Calculated properties

1. RuPt [Pm$\bar{3}$m]: TM D(E) averaged from about 0.2 eV below to about 0.2 eV above E$_F$ 1.375 states/eV per atom, mean Fermi speed 4.114 10⁵ m/s
2. orthorhombic PtSi, uniaxial [001] strain of +1%: MACE-MPA-0 (machine-learned potential) (remark: without LO-TO splitting) maximum zone-center phonon frequency (no LO-TO splitting) 368 cm^-1
3. MgSc$_2$Se$_2$Te$_2$ [P1]: r2SCAN minimum optical phonon frequency ω$_{min}$ at the Γ point (imaginary modes negative) 53.20 cm^-1, ⟨ε$_∞$⟩ 5.479, orientationally averaged refractive index in the long-wavelength limit 2.341
4. MgGa$_2$SiN$_4$ [I$\bar{4}$2m]: LDA computed E$_g$ 2.9 eV
5. ordered Cd$_{0.25}$Zn$_{0.75}$Se [P$\bar{4}$m2], (110) plane strained biaxially by -0.75%: r2SCAN volume per atom 24 Å³ per atom
6. Sr$_2$SiO$_4$ [I4/mmm]: PBEsol volume per atom 12 Å³ per atom
7. VGa [Cmcm], (001) plane strained biaxially by +0.75%: PBEsol D(E) averaged from about 0.2 eV below to about 0.2 eV above E$_F$ 0.598 states/eV per atom, mean Fermi speed 2.662 10⁵ m/s, total energy per atom referenced to zero strain 1.200 meV/atom, ⟨σ$_∥$⟩ (tension positive) 1.658 GPa
8. chalcopyrite CuTlSe$_2$: PBEsol formation enthalpy -0.2 eV atom⁻¹ [experiment: formation enthalpy = -97.91 kJ/mol (298 K, EMF with Cu4RbCl3I2 solid electrolyte)]